Computed values

trigonal BaMoV₂O₈ in No. 164 by GGA-PBEsol (remark: doubtful) → n(589 nm) 1.622, n(193 nm) 1.844
PtTeO in P4/mmm by r²SCAN → calculated E_gap 0.00 eV
orthorhombic B₅N₃PAs in No. 44 by GGA-PBEsol → cell volume per atom 8.3 Å³ per atom
triclinic C₁₁H₁₅CuCl₂N₂O₂ in No. 1, at 2 GPa by PET-MAD-S 1.6+D3(BJ) (machine-learned potential) → wavenumber of the lowest-lying optical phonon at the Brillouin zone centre (negative if imaginary) 53.32 cm-1
TiW8 in I4/mmm by EAM (force field) → G_VRH 141.4 GPa, modulus of elasticity (Hill average) 362.1 GPa, C11 439.8 GPa, C12 191.7 GPa, C13 186.9 GPa, C33 461.4 GPa
XeF2 in I4/mmm, +1.5% uniaxial strain along [001] by r²SCAN+D3(BJ) → hole conductivity effective mass (directional harmonic mean) 1.531 m_0
trigonal Ba₂NiAg₃Si₂ in No. 156 by HSE → DOS near E_F (about ±0.2 eV) 0.318 states/eV per atom, G_VRH 21.72 GPa, modulus of elasticity (Hill average) 57.29 GPa, C11 106.5 GPa, C12 47.59 GPa, C13 21.09 GPa
rhombohedral CoNi₂Pd₃ in No. 155 by SevenNet-0 (machine-learned potential) → ΔE_f 0.08 eV per atom
trigonal KNiO₆I in No. 149, +2.4% uniaxial strain along [0001] by r²SCAN (remark: doubtful) → hole conductivity effective mass (directional harmonic mean) 4.427 m_0
rhombohedral Al₅CuSe₆S₂ in No. 160 by PET-MAD-S 1.6 (machine-learned potential) → G_VRH 39.03 GPa, modulus of elasticity (Hill average) 100.9 GPa, C11 141.2 GPa, C12 52.66 GPa, C13 45.05 GPa, C33 163.3 GPa
Ir8Ni in I4/mmm, at 10 GPa by r²SCAN → calculated E_gap 0.00 eV
tetragonal Fe₆GaIn in No. 123 by HSE (remark: doubtful: it relaxed to a cell whose proportions differ from the given one's by over 8%) → ΔE_f -0.01 eV per atom
tetragonal Ru₅CoNi₂ in No. 139, at 16 GPa by GGA-PBEsol → cell volume per atom 11.7 Å³ per atom
monoclinic Rb₂PbCd₂Se₄ in No. 12, at 6 GPa by HSE → photon energy at which the absorption coefficient reaches 10 μm⁻¹ 3.231 eV, R at 589 nm 21.98 %, n(589 nm) 2.766, extinction coefficient at 589 nm 0.000, n(193 nm) 1.841, extinction coefficient at 193 nm 1.702
TlGaTe2 in Ama2, on the lattice of CsGaTe2 by HSEsol → calculated E_gap 1.46 eV; vs experimental value: unstrained TlGaTe2 (I4/mcm): band gap 0.84 eV (thermal gap from electrical transport)
TiSnSSe₃, isolated sheet by DFT-LDA → WF 6.06 eV